Simulation summary

VNiGa$_{2}$ (space group P4/mmm, No. 123) by PBEsol (remark: without LO-TO splitting) => top zone-centre optical mode 279 cm-1
magnesium telluride (space group R3m, No. 160), +1% biaxial strain in the (0001) plane by r2SCAN0 (remark: doubtful: the k-mesh, or the interpolation on it, may be too coarse) => calculated minimum vertical band gap 4.128 eV; vs experimental value: unstrained MgTe (zincblende, F-43m): band gap 3.4 eV (direct, low temperature)
MnSc$_{2}$S$_{2}$Se$_{2}$ (space group P1, No. 1) by vdW-DF-cx+U => calculated energy band gap 1.90 eV
Cu$_{3}$AsS$_{4}$ (space group P$\bar{4}$3m, No. 215), +3% biaxial strain in the (111) plane by HSE06 (remark: doubtful) => calculated energy band gap 0.34 eV; vs experimental value: unstrained Cu3AsS4 (Pmn21): band gap 1.24 eV
ScPt$_{2}$Zn (space group I4/mmm, No. 139) by LDA (VWN) => calculated energy band gap 0.00 eV
yttrium monocarbide (space group Cmcm, No. 63), on the lattice of YB by HSE03 => lowest optical-branch frequency at the BZ center (negative for an imaginary mode) -620.7 cm-1
TaMo2 (space group Cmcm) by PBEsol => cell volume per atom 16.0 Å³ per atom
MoPt (space group P$\bar{6}$m2, No. 187) by r2SCAN => ρ 15.86 g/cm³, mean nearest-neighbour (NN) spacing 2.772 Å, lattice constant a 2.794 Å, length of lattice vector c 4.509 Å, mean bond length between the Pt site and its 12 nearest neighbours 2.783 Å; vs experimental value: MoPt (phase not stated): density 15.7 g/cm³ (approximate)
TaO (space group P4/nmm) by LDA => near-Fermi-level density of states (DOS, window half-width ≈ 0.2 eV) 0.585 states/eV per atom, ⟨v$_{F}$⟩ 4.380 10⁵ m/s
BaCo$_{2}$O$_{6}$ (space group P$\bar{3}$1m, No. 162) by r2SCAN => ρ 4.916 g/cm³, mean nearest-neighbour (NN) spacing 1.916 Å, lattice constant a 4.873 Å, length of lattice vector c 5.767 Å, average distance from Co to its 6 nearest neighbors 1.824 Å
2H-WS2 (space group P63/mmc), +2.25% shear strain between [11-20] and [0001] by rVV10 => strain energy E$_{s}$ 0.418 meV/atom, shear stress 0.313 GPa
SrAg2Se2 (space group P-3m1), on the lattice of SrAg2S2 by SevenNet-0 (machine-learned potential) (remark: without LO-TO splitting) => top zone-centre optical mode 176 cm-1
KSrIrH6 (space group F-43m) by SevenNet-l3i5 (machine-learned potential) => lowest optical-branch frequency at the BZ center (negative for an imaginary mode) 94.07 cm-1
ordered Mg$_{0.2}$Cd$_{0.2}$Zn$_{0.6}$S (space group R3m, No. 160) by r2SCAN => lowest optical-branch frequency at the BZ center (negative for an imaginary mode) 36.06 cm-1, average electronic part of the relative permittivity 5.079, orientationally averaged refractive index in the long-wavelength limit 2.254
CuInSi2O6 (space group R32) by SevenNet-0 (machine-learned potential) (remark: without LO-TO splitting) => top zone-centre optical mode 817 cm-1
In4NPAs2 (space group P-4m2) by GFN1-xTB (tight binding) => single-crystal elastic constant C11 92.96 GPa, single-crystal elastic constant C12 43.38 GPa, single-crystal elastic constant C13 49.26 GPa, single-crystal elastic constant C33 73.15 GPa, single-crystal elastic constant C44 -8.49 GPa
ordered PtSe$_{1.5}$Te$_{0.5}$ (space group P3m1, No. 156), -1% uniaxial strain along [1-100] by r2SCAN+D3(BJ) => cell volume per atom 21.7 Å³ per atom
KHO (space group Cmc2$_{1}$, No. 36) by PBEsol => lowest optical-branch frequency at the BZ center (negative for an imaginary mode) 79.39 cm-1, average electronic part of the relative permittivity 2.574, orientationally averaged refractive index in the long-wavelength limit 1.605; vs experimental value: KHO (orthorhombic): refractive index 1.497 (at 589 nm, greatest principal value)
AgVO3 (space group R-3c) by PBEsol (remark: without LO-TO splitting) => top zone-centre optical mode 803 cm-1; vs experimental value: AgVO3 (C2/c): highest zone-centre phonon 930 cm⁻¹ (powder, ATR-FTIR)
Al$_{2}$GaB$_{2}$P$_{5}$ (space group Cm, No. 8) by r2SCAN => E$_{form}$ -0.41 eV atom⁻¹
delafossite LaCuO$_{2}$, +2% uniaxial strain along [11-20] by HSE06 => calculated energy band gap 3.79 eV
CaSn$_{2}$Se$_{3}$ (space group Immm, No. 71), +1.5% shear strain between [001] and [010] by HSE06 (remark: doubtful: the cell may not be fully relaxed) => calculated minimum vertical band gap 1.002 eV, strain energy E$_{s}$ 0.286 meV/atom, shear stress 0.275 GPa
TaNi$_{6}$Tl (space group P4/mmm, No. 123) by PBEsol => cell volume per atom 12.4 Å³ per atom
gallium nitride, +3% biaxial strain in the (10-10) plane by GAM => calculated minimum vertical band gap 1.229 eV; vs experimental value: unstrained GaN (2H, P63mc): band gap 3.44 eV (direct)